SOGGA predicts that orthorhombic SiHF3 (Cmc21, #36) (at 1.5 gigapascals) has a calculated band gap of 8.1 eV. HSE06 hybrid DFT predicts that orthorhombic PtNiB2 (Pmn21, #31) (in the CoNiB2 lattice) has a calculated band gap of 0.0 eV. HSE06 hybrid DFT predicts that orthorhombic Si2GeS6 (Fdd2, #43) has a calculated band gap of 3.8 eV. HSE06 hybrid DFT predicts that rhombohedral RhCu2Al4 (R-3m, #166) has a calculated band gap of 0.0 eV. HISS gives orthorhombic In3AlAsP3 (Pmm2, #25) a calculated band gap of 2.2 eV. HSE06 hybrid DFT predicts that orthorhombic NbWTi2Si4 (Pmm2, #25) has a calculated band gap of 0.0 eV. HSE06 hybrid DFT gives tetragonal RbF2 (I4/mmm, #139) (in the CsF2 lattice) a calculated band gap of 0.0 eV. HSE06 hybrid DFT predicts that Zr2VAl3 (R-3m) (+2.4% uniaxial strain along [0001], other dimensions held) has a calculated band gap of 0.0 eV. r2SCAN meta-GGA gives orthorhombic NiCr (Pmma, #51) a calculated band gap of 0.0 eV. PBEsol+D3(BJ) gives rhombohedral MgAgBr3 (R-3, #148) (in the MgAgCl3 lattice) a calculated band gap of 2.8 eV. HSE06+D3 gives YAlSe3 (R3m) (on the lattice of BiAlSe3) a calculated band gap of 2.1 eV. In experiments on SiO2 (P3221), the band gap is 9.0 eV (quartz, approximate). HSE06 hybrid DFT gives alpha-quartz SiO2 a calculated band gap of 7.7 eV. HSE06 hybrid DFT gives double perovskite Ba2MnWO6 (remark: not the ground state) a calculated band gap of 2.6 eV. DFT (PBEsol) gives rock-salt SnAs (Fm-3m) (at 2 GPa) a calculated band gap of 0.0 eV. GW (G₀W₀@r²SCAN) gives monoclinic AgHfNbO5 (C2/c, #15) a calculated band gap of 4.0 eV. WC predicts that hexagonal W2Nb3C5 (P-6m2, #187) has a calculated band gap of 0.0 eV. Experimentally, MgZnO2 (alloy, P63mc) has a band gap of 4.5 eV (film). B3LYP gives MgZnO2 (P-4m2) (-1% uniaxial strain along [001]) a calculated band gap of 4.1 eV. HSE06 hybrid DFT predicts that HfIr2Pt (Cmmm) has a calculated band gap of 0.0 eV. GW (G₀W₀@r²SCAN) predicts that monoclinic InAl2GaAs2Sb2 (Pm, #6) ((010) in-plane biaxial strain of +1.5%) has a calculated band gap of 0.7 eV. Experimentally, unstrained PbTe (Fm-3m) has a band gap of 0.3 eV (approximate). PBEsol0 gives PbTe (P63/mmc) (+0.8% uniaxial strain along [11-20]) a calculated band gap of 0.9 eV. r²SCANh predicts that trigonal In3Al3As2Sb4 (P3m1, #156) has a calculated band gap of 0.4 eV. DFT-LDA gives tetragonal Hf3ZrH8 (I4/mmm, #139) a calculated band gap of 0.0 eV. HSE06 hybrid DFT gives tetragonal Pd5SiP (P4/mmm, #123) (in the Ni5SiP lattice) a calculated band gap of 0.0 eV. SG4 predicts that CsRb2NaF4 (Imm2) has a calculated band gap of 5.2 eV.